Q: What does LDA give for B2 IrLu?
A: The net magnetization is 0.00 Bohr magnetons per atom.

Q: What does GGA-PBEsol give for Heusler GaNbNi2 (space group Fm-3m)?
A: The atomic volume is 12.9 Å^3/atom.

In experiments on SnS (Pnma), the volume is 24.31 Å³/atom (diffraction).
Q: What does RPBE give for alpha-SnS (space group Pnma)?
A: The atomic volume is 29.1 Å^3/atom.

Task: estimate the B3LYP result for orthorhombic SnCu2Tl2S4 (space group Ibam) (at the r²SCAN equilibrium geometry).
Answer: calculated min. direct gap 1.92 eV

Q: What does HSE give for tetragonal bismuth oxide iodide (space group P4/nmm)?
A: The highest zone-centre mode frequency (LO/TO splitting included) is 508 1/cm.

Task: estimate the revTPSS result for LaTe3 (space group Cmcm).
Answer: atomic volume 32.0 Å^3/atom

Q: What does rev-vdW-DF2 give for tetragonal hafnium germanate (space group I41/a)?
A: The elastic stiffness c33 is 331 GPa, the elastic stiffness c44 is 79.6 GPa and the elastic stiffness c66 is 102 GPa.

Experimentally, BiTeCl (P63mc) has a band gap of 0.77 eV (an absorption edge that doping may raise slightly, at 5 K, by infrared transmission, on thin flakes).
Q: What does G₀W₀@HSE06 give for hexagonal bismuth tellurochloride (space group P63mc) (after r2SCAN+rVV10 structural relaxation)?
A: The calculated band-gap energy is 2.18 eV.

Measurements on PdH (Fm-3m) find a volume of 8.12 Å³/atom (diffraction).
Task: estimate the rev-vdW-DF2 result for PdH (space group Fm-3m).
Answer: atomic volume 8.7 Å^3/atom

Experimentally, Mn5Si3 (P63/mcm) has a volume of 12.38 Å³/atom (diffraction).
Q: What does vdW-DF-cx give for D8₈ Mn5Si3?
A: The atomic volume is 11.2 Å^3/atom.

In experiments on SeO2 (P42/mbc), a = 8.353, c = 5.051 Å (tetragonal).
Q: What does revTPSS give for downeyite (selenium dioxide)?
A: The unit-cell edge length a is 8.498 angstrom and the c-axis lattice parameter is 5.118 angstrom.

Measurements on ErSi2 (P6/mmm) find a = 3.79, c = 4.085 Å (AlB2 type).
Task: estimate the PBE0 result for hexagonal erbium disilicide.
Answer: unit-cell edge length a 4.049 angstrom and c-axis lattice parameter 3.888 angstrom

Experimentally, Ru2Ge3 (P-4c2) has a band gap of 0.34 eV (tetragonal (high-temperature), high-temperature phase, from resistivity, resistivity vs temperature).
Q: What does HSEsol give for tetragonal Ru2Ge3 (space group P-4c2)?
A: The calculated min. direct gap is 0.76 eV.

Measurements on KTaO3 (Pm-3m) find a refractive index of 2.229 (single crystal, at 633 nm).
Task: estimate the PBE+D3 result for perovskite KTO (remark: of the electrons alone, at long wavelengths).
Answer: index of refraction (n) 2.32 and optical birefringence 0.000

Q: What does RPBE give for hexagonal AuEuSb (space group P63/mmc)?
A: The Eu spin magnetic moment ms is 6.88 μB.

Task: estimate the r²SCAN result for Cu3Au-type Au3Pd.
Answer: unit-cell edge length a 4.075 angstrom

Task: estimate the HSEsol result for FeSO4 (space group Pnma).
Answer: calculated min. direct gap 3.82 eV

Experimentally, In2HgTe4 (I-4) has a volume of 33.81 Å³/atom (diffraction).
Q: What does r²SCAN give for defect stannite In2HgTe4?
A: The atomic volume is 36.0 Å^3/atom.

Q: What does B3LYP give for braunite Mn7SiO12?
A: The net magnetization is 1.45 Bohr magnetons per atom.

In the lab, Cu3BiS3 (P212121) shows a highest zone-centre phonon of 331 cm⁻¹ (film, Raman).
Task: estimate the HSEsol result for wittichenite Cu3BiS3 (remark: without LO-TO splitting).
Answer: top zone-centre optical mode 358 1/cm

In experiments on CaCO3 (Pnma), the formation enthalpy is -1207 kJ/mol (BaCO3 type, 298 K).
Task: estimate the r²SCAN0 result for aragonite (calcium carbonate).
Answer: E_f -2.46 eV atom⁻¹

As measured, Mn2BiO5 (Pbam) has a = 7.54, b = 8.534, c = 5.766 Å (diffraction, on the paper's own axes).
Task: estimate the PBE0 result for mullite-type Mn2BiO5.
Answer: unit-cell edge length a 7.603 angstrom, b 8.511 angstrom and c-axis lattice parameter 5.730 angstrom

In the lab, MnAs (P63/mmc) shows a saturation moment per atom of 1.7 μB (NiAs type, 0 K).
Task: estimate the GGA-PBEsol result for alpha-manganese arsenide (space group P63/mmc) (remark: in its own antiferromagnetic order).
Answer: net magnetization 0.00 Bohr magnetons per atom

Task: estimate the HSEsol result for dysprosium gallium garnet (Dy3Ga5O12) (remark: 4f levels left out).
Answer: calculated band-gap energy 5.37 eV